Benchmark for Li3(N2H4)(BH4)3 (P21)

Volume. Calculations give 8.18 Å³/atom with DFT-r2SCAN. Measurements give 8.70 Å³/atom (298 K, diffraction).